Compound & Space group & Case & Functional & Remark & Result & measured \\
\hline
Ni9Ga3BC2 & P-3m1 & - & PET-OMat-S (machine-learned potential) & doubtful: the cell and its end members may not have kept one structure & ΔH$_{mix}$ relative to Ni$_{3}$GaC (Pm$\bar{3}$m) and Ni$_{3}$GaB (Pm$\bar{3}$m) 1.058 meV per atom & - \\
monoclinic Ge5 Si6 Sn5 & Cm & point defect $\mathrm{Sb_{Ge}}$ (site 2 of 5), 10% Sb & r2SCAN+SOC & - & calculated highest occupied to lowest unoccupied eigenvalue gap 0.000 eV & - \\
Ra2PdO3 & Immm & (001) surface, 20.2 Å film & r2SCAN+SOC & - & E$_{vac}$ − E$_{VBM}$ 2.02 eV & - \\
monoclinic intermetallic Mn$_{3}$Fe$_{4}$(110) surface & C2/m & 11.4 Å film & MEAM (force field) & - & surface energy σ 2.05 J m-2 & - \\
ilmenite-type ZnSnO3 & R-3 & Cd substituting for Sn, 25% Cd & r2SCANh & - & calculated largest E$_{g}$ near the Fermi energy 1.807 eV; calculated highest occupied to lowest unoccupied eigenvalue gap 0.899 eV; total spin moment m$_{s}$ of the cell 2 μ_B; max. atomic spin moment m$_{s}$ 0.301 μ_B & undoped ZnSnO3 (R-3): band gap 3.7 eV (powder, optical absorption) \\
orthorhombic intermetallic MoPd$_{7}$Rh & Fmm2 & - & HSE06 & doubtful: it includes the strain energy of another functional's geometry & E$_{form}$ -0.13 eV atom⁻¹ & - \\
tetragonal intermetallic Nb$_{2}$WCo$_{9}$ & P4/mmm & point defect $\mathrm{Mo_{Nb}}$, 1 in 8 & r2SCAN & - & unit-cell parameter a 3.585 angstrom; c-axis lattice parameter 10.74 angstrom; ⟨d$_{NN}$⟩ (dopant site, 12-fold coordination) 2.515 angstrom; change in average atomic volume -0.351 % & - \\
monoclinic intermetallic MoAl$_{4}$ & Cm & - & r2SCAN & - & D(E) averaged from about 0.4 eV below to about 0.4 eV above E$_{F}$ 0.330 states/eV per atom & - \\
orthorhombic Cd1 Se1 Te1 Zn1 & Pmn2$_{1}$ & point defect $\mathrm{Ga_{Zn}}$, 1 in 8 & optPBE-vdW & doubtful: it includes the strain energy of another functional's geometry & substitutional energy 0.94 eV & - \\
tetragonal intermetallic Ti$_{8}$FeCo$_{7}$ & I4/mmm & close pair & PBEsol & - & D(E) averaged from about 0.4 eV below to about 0.4 eV above E$_{F}$ 1.025 states/eV per atom; spin polarization P close to the Fermi level 17.15 %; total spin moment m$_{s}$ of the cell 11 μ_B; max. atomic spin moment m$_{s}$ 0.930 μ_B; pair association energy (negative favors association) 0.007 eV & - \\
cubic lanthanum silicide La$_{4}$Si$_{3}$ & I$\bar{4}$3d & point defect $\mathrm{Vac_{La}}$ (q = 0), 28-atom cell, La-rich & LDA & doubtful: it includes the strain energy of another functional's geometry & E$_{f}$ 3.70 eV & - \\
triclinic B2 Ca1 Pd1 Pt6 Sr2 & P$\bar{1}$ & - & HSE06 & - & D(E) averaged from about 0.4 eV below to about 0.4 eV above E$_{F}$ 0.175 states/eV per atom & - \\